DFT results

[r²SCAN] D022 NbPd3 (space group I4/mmm), -1% biaxial strain in the (110) plane: electronic density of states near the Fermi level (within about 0.2 eV) = 0.448 states/eV per atom, mean carrier speed at the Fermi energy = 4.773 10⁵ m/s, E_strain = 3.736 meV per atom, direction-averaged in-plane stress σip (positive for tension) = -3.969 GPa
[r²SCAN] Ba2InO3Br (space group P4/nmm), +2% biaxial strain in the (001) plane (remark: without LO-TO splitting): maximum zone-center phonon frequency (no LO-TO splitting) = 589 cm-1
[r²SCANh] ordered Ba1.5Sr0.5GeSe4 (space group Pm) (remark: doubtful: it includes the strain energy of another functional's geometry): mixing energy relative to Ba2GeSe4 and Sr2GeSe4 in the P21/m structure = -2.868 meV per atom
[TM] Hf2Zr3NbN6 (space group P-62m): electronic density of states near the Fermi level (within about 0.4 eV) = 0.323 states/eV per atom
[PET-OMAD-S (machine-learned potential)] InAl2P2Sb (space group P3m1), +2.4% biaxial strain in the (0001) plane: V/N = 25.2 Å3/atom
[GGA-PBEsol] SnGe3SeTe3 (space group R3m): unit cell dimension a = 4.168 angstrom, length of lattice vector c = 41.59 angstrom, volumetric mass density = 6.354 g/cc, mean NN distance = 2.867 angstrom
[optB86b-vdW+SOC] FePb2 (space group Fmmm): magnetic moment = 0.00 Bohr magnetons per atom
[LDA] Ti2HfMo2 (space group R-3m): electronic density of states near the Fermi level (within about 0.2 eV) = 1.230 states/eV per atom
[GGA-PBEsol] BaCa2Pb3S6 (space group C2/m): directional harmonic mean hole mass ⟨1/mh*⟩⁻¹ = 0.339 m_0, shear modulus (VRH average) = 30.54 GPa, Hill-averaged Young's modulus = 77.55 GPa, maximum phonon frequency at Γ (simulation cell) = 251.4 cm-1, mixing energy relative to CaPbS2 and BaPbS2 in the R-3m structure = 12.74 meV per atom, Poisson's ratio from the Hill-averaged bulk and shear moduli = 0.269
[GGA-PBEsol] Mg3CdTe4 (space group P-43m), -1% uniaxial strain along [111]: computed smallest valence-to-conduction band gap at the same k-point = 1.766 eV [expt.: Mg3CdTe4 (alloy, F-43m): band gap 2.8 eV (film)]
[GFN1-xTB (tight binding)] ordered Sn0.5Ge0.5 (space group F-43m): V/N = 28.3 Å3/atom
[MACE-MPA-0 (machine-learned potential)] W2NiPt (space group Pmmm): shear modulus (VRH average) = 88.63 GPa, Hill-averaged Young's modulus = 242.4 GPa, Poisson's ratio from the Hill-averaged bulk and shear moduli = 0.368, polycrystalline P-wave velocity = 4.881 km/s, polycrystalline transverse sound velocity = 2.234 km/s, θD from elastic constants = 307.2 K